r2SCAN, at 300 K with vibrations predicts that Hf₂Mn₃Co (space group P4₃32) has a V(300 K) from r2SCAN with phonon contributions of 15.61 Å^3/atom.
r2SCAN, at 300 K with vibrations gives BeZn₂GeP₂Se₂ (space group P4̄m2) a V(300 K) from r2SCAN with phonon contributions of 20.07 Å^3/atom.
r2SCAN, at 300 K with vibrations gives CaCuPt₂O₆ (space group Cmmm) a V(300 K) from r2SCAN with phonon contributions of 11.66 Å^3/atom.
r2SCAN, at 300 K with vibrations gives HfTiTa₂Al₃ (space group P6̄m2) a V(300 K) from r2SCAN with phonon contributions of 17.31 Å^3/atom.
r2SCAN, at 300 K with vibrations gives Zn2PdO3 (space group P-4m2) a V(300 K) from r2SCAN with phonon contributions of 12.16 Å^3/atom.
r2SCAN, at 300 K with vibrations gives Cs₂NaFeF₆ (space group Fm3̄m) a V(300 K) from r2SCAN with phonon contributions of 17.06 Å^3/atom. Measurements on it find a volume of 16.68 Å³/atom (diffraction).
r2SCAN, at 300 K with vibrations gives Li₆BeO₄ (space group Pmmn) a V(300 K) from r2SCAN with phonon contributions of 8.35 Å^3/atom.
r2SCAN, at 300 K with vibrations gives ScTaMn₃Co (space group P2₁3) a V(300 K) from r2SCAN with phonon contributions of 15.12 Å^3/atom.
r2SCAN, at 300 K with vibrations gives CrTiO₂N (space group Cc) a V(300 K) from r2SCAN with phonon contributions of 10.11 Å^3/atom.
r2SCAN, at 300 K with vibrations predicts that CaHgO₂ (space group R3̄m) has a V(300 K) from r2SCAN with phonon contributions of 17.45 Å^3/atom.
r2SCAN, at 300 K with vibrations gives BeGa2O4 (space group R-3) a V(300 K) from r2SCAN with phonon contributions of 11.20 Å^3/atom.
r2SCAN, at 300 K with vibrations gives Mg₃Nb₂O₈ (space group C2/m) a V(300 K) from r2SCAN with phonon contributions of 11.92 Å^3/atom.
r2SCAN+rVV10, at 300 K with vibrations predicts that LiBiSe₂ (space group R3̄m) has a V(300 K) from r2SCAN with phonon contributions of 24.49 Å^3/atom.
r2SCAN, at 300 K with vibrations gives Ca₃MgPd₂Ag (space group Cmcm) a V(300 K) from r2SCAN with phonon contributions of 24.34 Å^3/atom.
r2SCAN, at 300 K with vibrations predicts that SrCa3Sn4O12 (space group Pm) has a V(300 K) from r2SCAN with phonon contributions of 12.76 Å^3/atom.
r2SCAN, at 300 K with vibrations predicts that Mg₂VP₃N₈ (space group R3) has a V(300 K) from r2SCAN with phonon contributions of 11.50 Å^3/atom.
r2SCAN, at 300 K with vibrations gives MgSc₂O₄ (space group Fd3̄m) a V(300 K) from r2SCAN with phonon contributions of 12.08 Å^3/atom.
r2SCAN, at 300 K with vibrations predicts that Ni2B (space group I4/mcm) has a V(300 K) from r2SCAN with phonon contributions of 8.64 Å^3/atom. As measured, Ni2B (I4/mcm) has a volume of 8.82 Å³/atom (diffraction).
r2SCAN, at 300 K with vibrations gives hexagonal diamond silicon (space group P6₃/mmc) a V(300 K) from r2SCAN with phonon contributions of 20.28 Å^3/atom. Experiment gives Si (Fd-3m) a volume of 20.02 Å³/atom (diffraction).
r2SCAN, at 300 K with vibrations gives CaPtO3 (space group R-3) a V(300 K) from r2SCAN with phonon contributions of 12.86 Å^3/atom. Experiment gives CaPtO3 (Cmcm) a volume of 11.40 Å³/atom (diffraction).
r2SCAN, at 300 K with vibrations predicts that CoIr₄ (space group I4/m) has a V(300 K) from r2SCAN with phonon contributions of 13.74 Å^3/atom.
r2SCAN, at 300 K with vibrations gives Y₃AlO₆ (space group Cmc2₁) a V(300 K) from r2SCAN with phonon contributions of 13.19 Å^3/atom.
r2SCAN, at 300 K with vibrations gives nickel monophosphide (space group Fm3̄m) a V(300 K) from r2SCAN with phonon contributions of 16.02 Å^3/atom. Measurements on NiP (Pbca) find a volume of 12.72 Å³/atom (diffraction).
r2SCAN, at 300 K with vibrations gives MnCoZn₂ (space group Immm) a V(300 K) from r2SCAN with phonon contributions of 13.02 Å^3/atom.